Ge3Sn3N8 [P-6] was studied in PET-OMAD-S+D3(BJ) (machine-learned potential), where its elastic stiffness c44 equals 51.03 GPa, its Voigt-Reuss-Hill Poisson ratio ν_VRH equals 0.256, its estimated Vickers hardness (empirical correlation) equals 8.492 GPa, its polycrystalline longitudinal elastic wave velocity v_l equals 5.374 km s⁻¹, its transverse wave speed c_T in a polycrystalline solid equals 3.076 km s⁻¹ and its Debye temperature (elastic) equals 425.3 K.
Within PBEsol, V [Im-3m] is found to have an elastic stiffness c44 of 28.77 GPa, a Voigt-Reuss-Hill Poisson ratio ν_VRH of 0.401, a polycrystalline longitudinal elastic wave velocity v_l of 6.243 km s⁻¹, a transverse wave speed c_T in a polycrystalline solid of 2.538 km s⁻¹ and a Debye temperature (elastic) of 363.4 K. When it is measured, the C44 is 43.2 GPa (cubic, single crystal, 300 K), the Poisson's ratio is 0.365 (bcc), the longitudinal speed of sound is 6000 m/s (bcc), the transverse speed of sound is 2805 m/s (bcc, polycrystal) and the Debye temperature is 399 K (calorimetric, limit T to 0 K).
Within PET-OMat-S (machine-learned potential), Ta2NbC3 [P-6] is found to have an elastic stiffness c44 of 122.4 GPa.
Li2MgGa [P6_3/mmc] was studied in PET-MAD-S 1.6 (machine-learned potential), where its elastic stiffness c44 equals 6.06 GPa and its Voigt-Reuss-Hill Poisson ratio ν_VRH equals 0.308.
Within PBE+D3(BJ), In2GaSb3 [P3m1] is found to have an elastic stiffness c44 of 19.60 GPa.
BaLaCu2O6 [P4/mmm] was studied in PBE, where its elastic stiffness c44 equals 72.60 GPa.
Within PET-OMAD-S+D3(BJ) (machine-learned potential), In3Ga5N8 [P3m1] is found to have an elastic stiffness c44 of 57.10 GPa, a Voigt-Reuss-Hill Poisson ratio ν_VRH of 0.307, an estimated Vickers hardness (empirical correlation) of 10.87 GPa, a polycrystalline longitudinal elastic wave velocity v_l of 6.256 km s⁻¹, a transverse wave speed c_T in a polycrystalline solid of 3.302 km s⁻¹ and a Debye temperature (elastic) of 471.6 K.
Within PET-OMAD-S+D3(BJ) (machine-learned potential), InGaY2N4 [P-42m] is found to have an elastic stiffness c44 of 33.68 GPa.
Co7PtPd6 [P4/mmm] was studied in MACE-MPA-0 (machine-learned potential), where its elastic stiffness c44 equals 121.6 GPa, its Voigt-Reuss-Hill Poisson ratio ν_VRH equals 0.288, its polycrystalline longitudinal elastic wave velocity v_l equals 5.275 km s⁻¹, its transverse wave speed c_T in a polycrystalline solid equals 2.879 km s⁻¹ and its Debye temperature (elastic) equals 402.2 K.
Within MACE-MPA-0 (machine-learned potential), CdIn2GeO6 [P-6m2] is found to have an elastic stiffness c44 of 34.61 GPa, a Voigt-Reuss-Hill Poisson ratio ν_VRH of 0.348, a polycrystalline longitudinal elastic wave velocity v_l of 4.381 km s⁻¹, a transverse wave speed c_T in a polycrystalline solid of 2.116 km s⁻¹ and a Debye temperature (elastic) of 295.1 K.
Ti3GeS4O [P-6m2] was studied in CHGNet 0.3.0 (machine-learned potential), where its elastic stiffness c44 equals 22.36 GPa, its Voigt-Reuss-Hill Poisson ratio ν_VRH equals 0.367, its polycrystalline longitudinal elastic wave velocity v_l equals 5.286 km s⁻¹, its transverse wave speed c_T in a polycrystalline solid equals 2.420 km s⁻¹ and its Debye temperature (elastic) equals 312.9 K.
MnCo4Ni3 [P-4m2] was studied in MACE-MPA-0 (machine-learned potential), where its elastic stiffness c44 equals 135.4 GPa.
KZn4SbO3 [P-6m2] was studied in MACE-MPA-0 (machine-learned potential), where its elastic stiffness c44 equals 20.80 GPa.
Within CHGNet 0.3.0 (machine-learned potential), Mn3Co2O5 [R-3m] is found to have an elastic stiffness c44 of 29.50 GPa, a Voigt-Reuss-Hill Poisson ratio ν_VRH of 0.378, a polycrystalline longitudinal elastic wave velocity v_l of 5.339 km s⁻¹, a transverse wave speed c_T in a polycrystalline solid of 2.362 km s⁻¹ and a Debye temperature (elastic) of 360.0 K.
alpha-Mg3Sb2 was studied in PBEsol, where its elastic stiffness c44 equals 17.55 GPa, its Voigt-Reuss-Hill Poisson ratio ν_VRH equals 0.311, its polycrystalline longitudinal elastic wave velocity v_l equals 4.190 km s⁻¹, its transverse wave speed c_T in a polycrystalline solid equals 2.196 km s⁻¹ and its Debye temperature (elastic) equals 246.1 K. In experiments on it, the longitudinal speed of sound is 3.794 km/s (polycrystal, resonant ultrasound spectroscopy), the transverse speed of sound is 1.98 km/s and the Debye temperature is 241 K (single crystal, calorimetric, T^3 term of low-temperature heat capacity).
Hg3STe2 [P3m1] was studied in PBE+D3 (remark: doubtful), where its elastic stiffness c44 equals 8.78 GPa, its Voigt-Reuss-Hill Poisson ratio ν_VRH equals 0.382, its polycrystalline longitudinal elastic wave velocity v_l equals 2.727 km s⁻¹, its transverse wave speed c_T in a polycrystalline solid equals 1.193 km s⁻¹ and its Debye temperature (elastic) equals 125.9 K.